Simulation summary

formula & space group & method & V/N [Å^3/atom] & observed \\
\hline
Ba4GdCo3O12 & Cm & r²SCAN+U & 13.7 & - \\
PdZr₃Sc₃Te₂ & P6̄2m & r2SCAN & 22.2 & - \\
AuAgMg₃ & C2/m & r2SCAN & 18.6 & - \\
Zn₂Mg₂Y₃ & C2/m & r2SCAN & 24.0 & - \\
ordered VSe₁.₅S₀.₅ & Pm & r²SCAN+rVV10 & 19.6 & - \\
In₄Sr₃Ge₄ & Immm & r2SCAN & 26.9 & - \\
Ta₃Te₂Se₄ & P3m1 & r²SCAN+rVV10 & 24.8 & - \\
Zn₃AuCa₂ & Cm & r2SCAN & 20.9 & - \\
Ni₂Sc₃ & P3̄m1 & r2SCAN & 18.2 & - \\
CaEuRh2Sn4 & Amm2 & r2SCAN & 22.7 & - \\
ordered Cd₀.₅Zn₀.₅S & R3m & r2SCAN & 22.4 & - \\
Rb3Ca2USe6 & C2/m & r²SCAN+rVV10 & 30.8 & - \\
Y3Pd2Al9 & Immm & r2SCAN & 18.6 & - \\
Y₆Si₂AsTe₃ & C2/m & r²SCAN+rVV10 & 27.0 & - \\
V6O7F5 & Pm & r²SCAN+U & 10.7 & - \\
C₄H₄CdN₆S₄ & C2/c & r²SCAN+rVV10 & 13.5 & volume 13.90 Å³/atom (293 K, diffraction) \\
Co₃MnP₄ & Pm & r2SCAN & 11.3 & - \\
V2NiRu & P4/mmm & r2SCAN & 12.6 & - \\
Pb2PuCl8 & C2/m & r²SCAN+rVV10 & 29.0 & - \\
PaLa₆O₁₂ & R3̄ & r2SCAN & 16.8 & - \\
RbAsP₂O₈ & P3̄ & r2SCAN & 13.7 & - \\
La7RhPt4 & Cm & r2SCAN & 29.3 & - \\
Ag₃CmS₃ & R3̄ & r2SCAN & 22.1 & - \\
PtNi₁₄Mn & Amm2 & r2SCAN & 11.1 & - \\